formula & symmetry & case & theory & result & experiment \\
\hline
LaIr$_4$B$_4$(001) & P4$_2$/n & - & the study of adsorption in HSE06+D4 (starting from r2SCAN's structures) & adsorption energy of S by HSE06+D4 -2.88 eV & - \\
YPdCd$_2$(130) & Cmcm & - & DFT-r2SCAN & surface energy 1.1 J/m2 & - \\
Ti$_6$TaRe$_2$(20$\bar{1}$) & C2/m & - & DFT-r2SCAN & surface energy 2.3 J/m2 & - \\
zinc-blende GaSb & - & - & G0W0 with spin-orbit coupling & calculated band gap 0.6 eV & band gap = 0.81 eV (zinc blende, 0 K, low-temperature photoluminescence) \\
langasite-type La$_3$Ga$_5$ZrO$_{14}$ & - & - & r2SCAN+U, at the ground state's structure & estimated depth of Ce³⁺'s 5d level below the conduction band 0.00 eV & - \\
Nb$_3$GaC$_2$ & P6$_3$/mmc & - & r2SCAN+rVV10 & volume 13 Å³/atom & - \\
In$_3$SiCN$_3$ & Pm & - & DFT-HSE06 & volume 14 Å³/atom & - \\
La$_5$BiTe$_4$ & I4/mmm & - & r2SCAN+rVV10 & density 6.86 g/cm³; energy above competing phases 3 meV/atom; cohesive energy 5.11 eV/atom; states at Fermi level 0.61 per eV per atom & - \\
Ca$_6$MnO$_8$ & Fm$\bar{3}$m & - & DFT-r2SCAN & net moment 0.0 μB/atom & - \\
Cu$_2$NiSnO$_4$ & C2/m & - & DFT-r2SCAN & bulk modulus 147 GPa & - \\
ordered InSb$_{0.5}$As$_{0.5}$ & P$\bar{4}$m2 & Co$_\text{i}$ center & the study of a defect (r2SCAN+rVV10, against HSE06's band edges) & defect's formation energy in mid-gap, under the growth that favours it 1.64 eV; interstitial's formation energy in mid-gap, from its element 1.64 eV & - \\
GeO & P2$_1$2$_1$2$_1$ & - & DFT-r2SCAN & elongation of the equilibrium shape 1.08; flatness of the equilibrium shape 1.189; share of the equilibrium shape on its main form of face 34 %; mean surface energy of the equilibrium shape 0.31 J/m²; formation energy of a 5 nm particle -1.133 eV per atom; sphericity of the equilibrium shape 0.89 & - \\
ζ-Ta$_4$C$_3$ & - & - & DFT-r2SCAN & density 14.68 g/cm³; energy above competing phases -2 meV/atom; cohesive energy 8.52 eV/atom; states at Fermi level 0.20 per eV per atom & - \\
FeSi-type RuSi & P213 & interstitial Co & the study of a defect (r2SCAN, against HSE06's band edges) & defect's formation energy in mid-gap, under the growth that favours it 3.26 eV; interstitial's formation energy in mid-gap, from its element 3.26 eV & - \\
Sr$_3$Ga$_2$O$_6$ & R3 & - & DFT-r2SCAN & density 4.61 g/cm³; energy above competing phases 34 meV/atom; cohesive energy 5.16 eV/atom & - \\
Ce$_2$(CN$_2$)$_3$ & C2/m & - & DFT-r2SCAN & energy of formation -0.9 eV/atom & - \\
Ni$_4$PdPt$_3$ & P4mm & - & DFT-r2SCAN & bulk modulus 224 GPa & - \\
Ag$_2$InTe$_3$(22$\bar{1}$) & Cc & - & r2SCAN+rVV10 & surface energy 0.4 J/m2 & - \\
Sc$_5$Pd$_3$ & P4/mmm & - & DFT-r2SCAN & density 5.78 g/cm³; energy above competing phases 55 meV/atom; cohesive energy 4.72 eV/atom; states at Fermi level 0.61 per eV per atom & - \\
Ba$_2$PtCu & P6$_3$/mmc & - & vdW-DF-cx & volume 35 Å³/atom & - \\
Li$_2$ZnGeTe$_4$ & I$\bar{4}$ & - & DFT-HSE06 & calculated band gap 1.7 eV & - \\
Mn$_2$Fe$_3$Al$_4$ & I4/mmm & no spin & DFT-r2SCAN & volume 11 Å³/atom & - \\
PbHfS3 & Pnma & - & an optimally tuned hybrid (PBE-based, with a spin-orbit correction) & calculated excess of the least direct gap over the band gap, by the optimally tuned hybrid 0.21 eV & - \\
Hf$_5$N$_4$ & R$\bar{3}$m & Fe at infinite dilution & DFT-r2SCAN & heat of solution of Fe 1.65 eV; heat of solution of Fe at saturation 1.85 eV; change of volume by one atom of Fe -3.9 Å³ & - \\